Q: What does BEEF-vdW give for TaPt (P4/mmm) (remark: without LO-TO splitting)?
A: The highest optical phonon frequency at Γ is 155 cm⁻¹.

Task: estimate the r2SCAN+D3(BJ) result for HfSnSe2Te2 (C2/m) (+2% biaxial strain in the (100) plane, other dimensions held) (remark: doubtful: it relaxed to a cell whose proportions differ from the given one's by over 8%; without LO-TO splitting).
Answer: highest optical phonon frequency at Γ 195 cm⁻¹

Q: What does PET-OMAD-S (machine-learned potential) give for RbNa2BN2 (I4/mmm) (remark: without LO-TO splitting)?
A: The highest optical phonon frequency at Γ is 1630 cm⁻¹.

Task: estimate the DFT-LDA result for Ag2CuSbTe4 (I-42m) (remark: without LO-TO splitting).
Answer: highest optical phonon frequency at Γ 188 cm⁻¹

Task: estimate the r²SCAN result for D03 Fe3Ga (Fm-3m) (at 2 GPa) (remark: without LO-TO splitting).
Answer: highest optical phonon frequency at Γ 295 cm⁻¹

Q: What does r²SCAN give for CaAlNi4 (F-43m) (on the lattice of CaMgNi4) (remark: without LO-TO splitting)?
A: The highest optical phonon frequency at Γ is 297 cm⁻¹.

Q: What does GGA-PBEsol give for ZrCoGe2 (P4/nmm) (remark: without LO-TO splitting)?
A: The highest optical phonon frequency at Γ is 312 cm⁻¹.

Task: estimate the rVV10 result for Tl2ICl (Amm2) (remark: without LO-TO splitting).
Answer: highest optical phonon frequency at Γ 108 cm⁻¹

Q: What does SG4 give for TaRuCo (P6_3/mmc) (at 6 GPa) (remark: without LO-TO splitting)?
A: The highest optical phonon frequency at Γ is 284 cm⁻¹.

Q: What does r²SCAN give for CaScAu2Ga2 (P-3m1) (at 4 GPa) (remark: without LO-TO splitting)?
A: The highest optical phonon frequency at Γ is 239 cm⁻¹.

Q: What does HSE06+D3 give for Sc2H2FBr3 (P3m1) (remark: without LO-TO splitting)?
A: The highest optical phonon frequency at Γ is 1266 cm⁻¹.

Q: What does PET-OMAD-S (machine-learned potential) give for rhombohedral BaTiO3 (remark: without LO-TO splitting)?
A: The highest optical phonon frequency at Γ is 513 cm⁻¹.
Measurements on it find a highest zone-centre phonon of 522 cm⁻¹ (single crystal, Raman scattering).

Task: estimate the GGA-PBEsol result for GaAs (P4_2/mnm) (remark: without LO-TO splitting).
Answer: highest optical phonon frequency at Γ 279 cm⁻¹
Measurements on GaAs (F-43m) find a highest zone-centre phonon of 268.2 cm⁻¹ (far-infrared ellipsometry).

Task: estimate the PET-OMat-S (machine-learned potential) result for HfMoCu (P4/nmm) (remark: without LO-TO splitting).
Answer: highest optical phonon frequency at Γ 265 cm⁻¹

Q: What does r²SCAN give for Al2BAs3 (P3m1) (-0.5% uniaxial strain along [0001]) (remark: without LO-TO splitting)?
A: The highest optical phonon frequency at Γ is 640 cm⁻¹.

Q: What does GGA-PBEsol give for Hf5Si (R32) (on the lattice of Ti5Si) (remark: without LO-TO splitting)?
A: The highest optical phonon frequency at Γ is 436 cm⁻¹.

Q: What does HSE give for BaLaCd2Zn2 (P-3m1) (remark: without LO-TO splitting)?
A: The highest optical phonon frequency at Γ is 138 cm⁻¹.

Task: estimate the SevenNet-0 (machine-learned potential) result for Y2PtTe (R-3m) (remark: without LO-TO splitting).
Answer: highest optical phonon frequency at Γ 152 cm⁻¹

Q: What does HISS give for Fe2Pd (Cmmm) (remark: doubtful: the run may have ended in a false, metastable or unconverged electronic or spin state; without LO-TO splitting)?
A: The highest optical phonon frequency at Γ is 314 cm⁻¹.

Q: What does HSE06+D3(BJ) give for SeO2 (P42/mbc) (remark: without LO-TO splitting)?
A: The highest optical phonon frequency at Γ is 973 cm⁻¹.

Q: What does GGA-PBEsol give for TiO2 (Pmmn) (remark: doubtful; without LO-TO splitting)?
A: The highest optical phonon frequency at Γ is 699 cm⁻¹.
When TiO2 (rutile, P42/mnm) is measured, the highest zone-centre phonon is 826 cm⁻¹ (Raman-active B2g mode).

Q: What does rigid-ion Morse (force field) give for ilmenite-type MgSnO3 (R-3) (remark: without LO-TO splitting)?
A: The highest optical phonon frequency at Γ is 751 cm⁻¹.

Task: estimate the GGA-PBEsol result for InGa2BN4 (R3m) (remark: without LO-TO splitting).
Answer: highest optical phonon frequency at Γ 1122 cm⁻¹

Task: estimate the HSE result for Cs2K2OAt2 (I4/mmm) (remark: without LO-TO splitting).
Answer: highest optical phonon frequency at Γ 266 cm⁻¹

Task: estimate the PET-OMat-S (machine-learned potential) result for ScTe (P6_3/mmc) (at 3 GPa) (remark: without LO-TO splitting).
Answer: highest optical phonon frequency at Γ 231 cm⁻¹

Task: estimate the r²SCAN result for FeGaPb (F-43m) (remark: not the ground state; without LO-TO splitting).
Answer: highest optical phonon frequency at Γ 177 cm⁻¹

Q: What does r²SCAN give for W3Ir (Pm-3n) (on the lattice of Cr3Ir) (remark: without LO-TO splitting)?
A: The highest optical phonon frequency at Γ is 403 cm⁻¹.

Q: What does HSE give for Cu2HgSiSe4 (I-42m) (-4.5% biaxial strain in the (001) plane) (remark: without LO-TO splitting)?
A: The highest optical phonon frequency at Γ is 448 cm⁻¹.

Task: estimate the DFT-LDA result for PbSnSSe (P2/m) (remark: without LO-TO splitting).
Answer: highest optical phonon frequency at Γ 208 cm⁻¹

Q: What does r²SCAN give for Rb2TaSBr5 (I4mm) (remark: without LO-TO splitting)?
A: The highest optical phonon frequency at Γ is 476 cm⁻¹.

Q: What does GGA-PBEsol give for IrSb (P63/mmc) (+1.2% uniaxial strain along [1-100]) (remark: without LO-TO splitting)?
A: The highest optical phonon frequency at Γ is 182 cm⁻¹.

Task: estimate the GGA-PBEsol result for Mg2Cd3SeTe4 (R3m) (+2.4% biaxial strain in the (10-10) plane) (remark: without LO-TO splitting).
Answer: highest optical phonon frequency at Γ 287 cm⁻¹